Calculated properties

Experiment gives Sb2S3 (Pnma) a volume of 24.36 Å³/atom (diffraction). When stibnite Sb2S3 [Pnma] is calculated with r2SCAN+rVV10, the volume is 24.7 A^3/atom.
When Ba₃O₂Cl [C2/m] is calculated with DFT (r2SCAN), the volume is 32.5 A^3/atom.
When wurtzite-stannite Cu₂MgSiS₄ is calculated with AMSET without the carriers' screening of phonons (r2SCAN's bands fitted to HSE06's, with spin-orbit coupling), the electron mobility at 600 K (AMSET) is 54 cm²/(V s), the n-type PF_max at 600 K calculated with AMSET is 9.3 μW/(cm K²), the thermoelectric power from AMSET for 10¹⁹ electrons/cm³ at 600 K is -289 μV K⁻¹, the maximum figure of merit zT under electron doping at 600 K using an assumed lattice thermal conductivity is 0.32, the μe (AMSET, 600 K, second-best axis) is 55 cm²/(V s) and the intrinsic electron–polar-phonon scattering rate at 600 K is 72.1 per ps.
We ran DFT (r2SCAN) on Sr₄PdO₆ [R-3c] and found that its volumetric mass density is 5.65 g cm⁻³, its decomposition energy ΔEd (compound minus competing phases) is -29 meV per atom and its atomization energy per atom is 5.01 eV/atom.
We ran DFT (r2SCAN) on PtS [P42/mmc] (temperature: 600) and found that its lattice thermal conductivity κL in the c direction at 600 K from the phonon BTE with the r2SCAN functional is 32.65 W/mK.
Experimentally, FeAsS (P21/c) has a volume of 14.62 Å³/atom (diffraction). When arsenopyrite (FeAsS) is calculated with r2SCAN+rVV10, the volume is 14.1 A^3/atom.
When the (100) face of Hg₃ZnS₄ [P-43m] is calculated with r2SCAN+rVV10, the surface energy is 0.35 J/m^2.
Measurements on PtSn4 (Ccce) find a volume of 23.39 Å³/atom (diffraction). When PtSn4 [Ccce] is calculated with r2SCAN+rVV10, the volume is 23.5 A^3/atom.